Simulation summary

[TASK] rhombohedral BiInTe3 [R3m, no. 160]: computed band gap = 0.7 eV
[r2SCAN] orthorhombic trinickel diselenide (Ni3Se2) [Cmcm, no. 63]: computed band gap = 0.0 eV
[rVV10] triclinic C6H14P4O4Te2 [P-1, no. 2], +2.4% equibiaxial strain in (001), other strain components zero: computed band gap = 0.6 eV
[HSE06] tetragonal Sr4GeS5 [I4/m, no. 87]: computed band gap = 2.5 eV
[HSE06] cubic Ba2TiTaO6 [Fm-3m, no. 225], at a pressure of 3 GPa: computed band gap = 0.0 eV
[r2SCAN] cubic Li9NTe3 [Pm-3m, no. 221]: computed band gap = 2.4 eV
[PBEsol] orthorhombic RuNiCu [Imm2, no. 44], under uniaxial strain of +0.8% in the [010] direction: computed band gap = 0.0 eV
[WC] Mg3YTe4 [Cmmm], +3% biaxial strain in the (001) plane: computed band gap = 0.0 eV
[TASK] monoclinic C6H8As2 [P2_1/c, no. 14]: computed band gap = 1.6 eV
[vdW-DF] In2Au4BiSb [Amm2], -1.6% uniaxial strain along [010]: computed band gap = 0.0 eV
[MN15] Ti2SnPtS8 [P3m1], -2.4% biaxial strain in the (0001) plane: computed band gap = 2.4 eV
[HSE06+D3(BJ)] trigonal Ti2Pt3S4Se6 [P3m1, no. 156], at a pressure of 8 GPa: computed band gap = 0.0 eV
[HSE06] Ta3FeNi [Cmme]: computed band gap = 0.0 eV
[evGW0@PBEsol] monoclinic CsCN5O2 [Cc, no. 9]: computed band gap = 7.0 eV
[HSE06] NiCr2TiO6 [R3]: computed band gap = 3.9 eV
[r2SCAN] orthorhombic LiScTe2 [Pmma, no. 51]: computed band gap = 0.0 eV
[HSE06] orthorhombic IrGa [Pnma, no. 62]: computed band gap = 0.0 eV
[HSE06] triclinic ordered SnS0.5Se0.5Te [P1, no. 1]: computed band gap = 1.1 eV
[PBEsol+D3(BJ)] cubic Ag3SO4F [P-43m, no. 215], -3.6% isotropic strain within the (001) plane: computed band gap = 0.5 eV
[PBE0-1/3] triclinic C12H10CuN12 [P-1, no. 2], +1.5% equibiaxial strain in (001), other strain components zero: computed band gap = 5.7 eV
[PBEsol0] Pb3Sn2MgS6 [C2/m]: computed band gap = 0.9 eV
[PBEsol] orthorhombic RhPd3 [Pmmn, no. 59]: computed band gap = 0.0 eV
[HSE06] Hf3Ta2NbN6 [P3m1]: computed band gap = 0.0 eV
[r2SCAN+D3(BJ)] trigonal TiSnTaS6 [P3m1, no. 156], under uniaxial strain of +0.5% in the [11-20] direction: computed band gap = 0.0 eV
[evGW0@r2SCAN] orthorhombic TlVF8 [Amm2, no. 38], under uniaxial strain of +1% in the [001] direction: computed band gap = 4.6 eV
[revTPSS] rhombohedral IrCo2Ni2Si10 [R3m, no. 160]: computed band gap = 0.0 eV
[HSE06] hexagonal In3BN4 [P-6m2, no. 187]: computed band gap = 0.0 eV
[LDA] trigonal TiPt2S3Se3 [P3m1, no. 156] (remark: doubtful: the gap is so narrow that the bands may be crossed or inverted): computed band gap = 0.1 eV
[r2SCAN] monoclinic silver(I) carbonate: computed band gap = 0.8 eV; vs expt.: band gap = 2.36 eV (monoclinic, powder, UV-vis diffuse reflectance)
[HSE06] tetragonal Cu2MnGeS4 [I-42m, no. 121], +2% isotropic strain within the (001) plane: computed band gap = 1.6 eV; vs expt.: unstrained Cu2MnGeS4 (Pmn21): band gap = 1.9 eV
[PBEsol] ScNi4Zn [F-43m]: computed band gap = 0.0 eV
[v2-sregTM] monoclinic Ga3BN3As [Cm, no. 8], at a pressure of 9 GPa: computed band gap = 0.0 eV